DFT results

According to r2SCAN+rVV10, rhombohedral B₂Hg₃O₆ (R3̄c, #167) has a net moment of 0.00 μB/atom. At the r2SCAN+rVV10 level, monoclinic AsCu₃Te₄ (Cm, #8) shows a density of 6.18 g/cm³, a cohesive energy of 3.11 eV/atom and a states at Fermi level of 0.417 per eV per atom. According to r2SCAN+rVV10, a (331)-oriented surface of cubic SeTe₃Zn₄ (P4̄3m, #215) has a surface energy of 0.57 J/m2. According to DFT (r2SCAN), the (110) surface of Ba24TiSi7O40 (I-4m2) has a surface energy of 0.79 J/m2. At the r2SCAN+rVV10, against HSE06's band edges level, Co on Ge's site in Ge4SeS3 (P-1) shows a defect's acceptor level, above the valence-band top of 0.65 eV and a defect's deepest level, from the nearer band edge of 0.65 eV. At the DFT (r2SCAN) level, Fᵢ in trigonal Ge₄O₉Sr (P321, #150) shows a volume that one added F atom takes up of 3.7 Å³ and a change of the cell's net moment with one F atom added of 1 μB. According to G0W0 with spin-orbit coupling, trigonal strontium magnesium arsenide (SrMg₂As₂) (P3̄m1, #164) has a calculated band gap of 2.37 eV. According to DFT (r2SCAN), Sc2Mn3Si (P63/mmc) has a net moment of 0.47 μB/atom. According to DFT (r2SCAN), monoclinic Mg-Al-Pb compound Mg₁₇Al₁₁Pb (Cm, #8) has a shear modulus of 24 GPa and a Young's modulus of 63 GPa. According to DFT (r2SCAN), a (100)-oriented surface of cubic bismuth aluminum oxide (Bi₁₂AlO₂₀) (I23, #197) has a surface energy of 0.49 J/m2. Experiment gives Tb (P63/mmc) a work function of 3 eV (quoted in a compiled table of the elements' work functions). At the DFT (r2SCAN) level, a (110)-oriented surface of fcc Tb shows a work function of 3.20 eV. At the r2SCAN+rVV10 level, monoclinic Cu₂HgS₂Se₂Si (C2, #5) shows an energy of formation of -0.42 eV/atom. According to r2SCAN+rVV10, the (114) surface of CrCd4In7Sn4As16 (I-4) has a surface energy of 0.71 J/m2. At the derived from a search for surface states (r2SCAN) level, CdBe4Te5 (I-4m2) (remark: may differ on a face or cut of like energy) shows a share of the crystal's semilocal gap that the face keeps of 89 %. At the DFT (r2SCAN) level, monoclinic AsOsSe (P2₁/c, #14) shows a volume of 17.8 Å³/atom. At the r2SCAN+rVV10 level, triclinic Ca-Mg-Fe-Bi compound Ca₁₆Mg₇FeBi₁₆ (P1, #1) shows a largest atomic moment of 3.33 μB, a magnetisation of 0.00 T and a lead of parallel spins over the best other order of -4 meV per magnetic atom. According to DFT (r2SCAN), orthorhombic palladium arsenide (Pd₃As) (Pnma, #62) has a bulk modulus of 151 GPa. According to DFT (r2SCAN), a (101̄)-oriented surface of monoclinic KP₂S₆Sb (P2₁, #4) has a surface energy of 0.10 J/m2. At the HSE06+D3 level, rhombohedral AlPSeZn (R3m, #160) shows a calculated least direct gap of 3.26 eV, a calculated band gap with spin-orbit coupling of 2.77 eV, a density of 4.03 g/cm³ and an energy above competing phases of 16 meV/atom. According to r2SCAN+U, V_O⁰ in monoclinic MnO₆Si₂Zn (C2/c, #15) has a change of the net moment by a vacancy of 0.00 μB. According to DFT (r2SCAN), a (131)-oriented surface of monoclinic yttrium zirconium nitride (Y₅ZrN₆) (C2/m, #12) has an adsorption energy of whole H2 in r2SCAN of -0.11 eV. At the hybrid DFT (HSE06) level, monoclinic calcium niobium oxide (CaNb₂O₆) (C2/m, #12) shows a calculated band gap of 5.27 eV. At the DFT (r2SCAN) level, a (211)-oriented surface of CuAl2-type NiTa₂ (I4/mcm, #140) (no spin) shows a work function of 4.45 eV. At the r2SCAN, for its lowest face level, tetragonal lanthanum osmium silicide (LaOs₂Si₂) (I4/mmm, #139) shows a surface energy of 1.41 J/m² and a work function of 2.04 eV.